DFT results

r2SCAN run on CuVBr2F [P2/m], at 10 GPa finished: total magnetic moment per atom = 0.6 μB per atom
r2SCAN run on Mn2GdSb2 [P-3m1] finished: total magnetic moment per atom = 3.2 μB per atom
PBE run on NiPtFeMn [Pmmm], +1.5% biaxial strain in the (001) plane finished: total magnetic moment per atom = 1.8 μB per atom
HSEsol run on Mn2SeTe [P3m1] (remark: not the ground state) finished: total magnetic moment per atom = 2.5 μB per atom
PBE run on Sr2TiMoO6 [I4/m] (remark: doubtful) finished: total magnetic moment per atom = 0.0 μB per atom
mBJ run on NiCoF4 [Cmmm], +3.6% biaxial strain in the (001) plane finished: total magnetic moment per atom = 0.2 μB per atom
r2SCAN run on sodium ferrite [C2/m], +2% uniaxial strain along [001], other dimensions held finished: total magnetic moment per atom = 0.0 μB per atom; vs experiment: unstrained NaFeO2 (R-3m): saturation moment per atom = 1.25 μB (in a saturating field, pulsed-field magnetization to 25 T)
LDA run on V3Zr2N5 [R-3m], -0.75% uniaxial strain along [0001] finished: total magnetic moment per atom = 0.0 μB per atom
r2SCAN run on PbAl2TiO6 [P-3m1] finished: total magnetic moment per atom = 0.0 μB per atom
LDA run on bcc elemental iron [Im-3m] finished: total magnetic moment per atom = 2.2 μB per atom; vs experiment: saturation moment per atom = 2.2 μB (bcc, 0 K)
PBEsol run on ordered MnS0.5Se0.5 [P-6m2], -1% uniaxial strain along [1-100] finished: total magnetic moment per atom = 0.0 μB per atom
LDA run on FeCrCl4 [Cm], +1.2% biaxial strain in the (001) plane finished: total magnetic moment per atom = 1.3 μB per atom